Computed values

Compound	Space group	Case	Method	Remark	Result	expt.
Zn2BiSbN4	Pmn21	-	mBJ	-	mean electron effective mass 0.66 m_e	-
rhombohedral Ta₂W₅	R3̄m	(0001) facet, 19.3 Å film	rMS-RPBEl	-	calculated band gap 0.00 eV	-
wurtzite-derived Mg₂SbN₃	-	(100) facet, 15.4 Å film	HSE06	-	calculated smallest direct gap 2.744 eV	-
cubic CuMn₂S₄	Fd3̄m	N incorporated on the S sublattice (NS), 6.25% N	HSE06	-	net spin moment of the cell 27 μB; largest spin moment on one atom 3.672 μB	-
hexagonal HfTiAsP	P6̄m2	Zr incorporated on the Hf sublattice (ZrHf), 1 in 8	SG4	doubtful: it includes the strain energy of another functional's geometry	substitution energy -0.22 eV	-
orthorhombic Sr₂Zn₃	Cmce	(110) facet, 5.0 Å film	PET-MAD-S 1.6 (machine-learned potential)	-	surface energy 0.55 J/m2	-
tetragonal Zr₆PtPd	I4/mmm	(100) facet, 7.0 Å film	HSE06	-	density of states within about 0.2 eV of the Fermi level 1.012 states/eV per atom	-
trigonal Sc₃PtAu₂In₃	P31m	Cu incorporated on the Au sublattice (CuAu), 1 in 6	MACE-MPA-0 (machine-learned potential)	-	substitution energy 1.00 eV	-
tetragonal Ti₂RuNiSb₂	I4̄2d	-	PBEsol	-	bulk modulus 151 GPa	-
monoclinic Ca₄PdIn	C2/c	(010) facet, 13.8 Å film	vdW-DF2	-	work function 2.11 eV	-
cation-ordered rock salt lithium orthoniobate	-	-	HSE06	-	calculated widest gap near the Fermi level 5.646 eV; calculated gap between filled and empty levels 5.646 eV	-
hexagonal lanthanum oxide	-	-	HSE06	-	calculated band gap 5.28 eV	band gap 5.4 eV (single crystal, optical absorption edge)
monoclinic Cu₂NiSnO₄	P2/m	Co incorporated on the Cu sublattice (CoCu) (site 2 of 2), 12.5% Co	r2SCAN	-	net spin moment of the cell 10 μB; largest spin moment on one atom 1.912 μB	-
tetragonal HfZn₈	I4/mmm	(100) facet, 8.3 Å film	r2SCAN	-	work function 4.36 eV	-
Sr5MgZn2	Fmmm	Ba substituting for Sr (9-fold site), 1 in 20	HSE06	-	substitution energy 0.08 eV	-
monoclinic TaWS₂Se₂	Cm	-	r2SCAN+D3(BJ)	-	volume 19.9 Å³/atom	-
monoclinic Rb₃KAu₂Sb₂	Pm	neutral K vacancy defect (VK), 32-atom cell	r2SCAN	doubtful: the moment doesn't fit the electron count, so bands are partly filled on this k-mesh	net spin moment of the cell 0.725 μB; largest spin moment on one atom 0.087 μB	-
Pb4SnSe2Te3	C2/m	-	HSE06	-	calculated band gap 0.73 eV	-
PdSnSe₃	-	Bi incorporated on the Se sublattice (BiSe) (next to 3 Pd) in a sheet, 1 in 12	HSE06	doubtful	work function 5.60 eV	-
tetragonal Tl₄InBr₅	I4/m	(110) facet, 7.3 Å film	HISS+SOC	-	calculated band gap 2.93 eV	-
ScTiP	P4/nmm	(100) surface, 13.0 Å film	HSEsol	-	work function 3.84 eV	-
rhombohedral Sc₂PBi	R3̄m	(112̄0) facet, 3.8 Å film	r2SCAN	-	ionization energy 4.77 eV	-
orthorhombic Pb₄Sn₄Se₅STe₂	Fmm2	-	PET-OMat-S (machine-learned potential)	-	formation energy -0.45 eV/atom	-
Mg2HgTe3	Cc	-	MACE-MPA-0 (machine-learned potential)	-	formation energy -0.66 eV/atom	-
monoclinic cobalt monosilicide	P2₁/c	(100) facet, 7.6 Å film	PBEsol	-	work function 4.81 eV	CoSi (P213): work function 4.87 eV (polycrystal)
In2PSb	P3m1	Te substituting for P, 1 in 9	r2SCAN	-	density of states within about 0.4 eV of the Fermi level 0.163 states/eV per atom	-
Ni6SbTe2	I4mm	-	PBEsol	-	density of states within about 0.4 eV of the Fermi level 0.719 states/eV per atom	-
Sc2Pd3Sn2	R3m	-	HISS	-	density of states within about 0.2 eV of the Fermi level 0.491 states/eV per atom	-
rhombohedral Ti₂SbTe₂	R3̄m	nanosheet, 1 layer	HSEsol	-	work function 4.76 eV	-
monoclinic Y₅Ge₂O₁₂	C2/m	-	TM	-	density of states within about 0.4 eV of the Fermi level 0.650 states/eV per atom	-
germanium dioxide	-	(001)-cut slab, about 10 Å thick, with Se for the outermost O	HSE06	-	calculated band gap 0.00 eV	-
orthorhombic Cd₂Zn₃O₅	Imm2	Ag incorporated on the Cd sublattice (AgCd), 1 in 6	GW (G₀W₀@r2SCAN)	-	calculated widest gap near the Fermi level 0.779 eV; calculated gap between filled and empty levels 0.779 eV	Cd0.4Zn0.6O (alloy, wurtzite, P63mc): optical gap 2.95 eV (direct, electrodeposited polycrystalline film, optical transmission)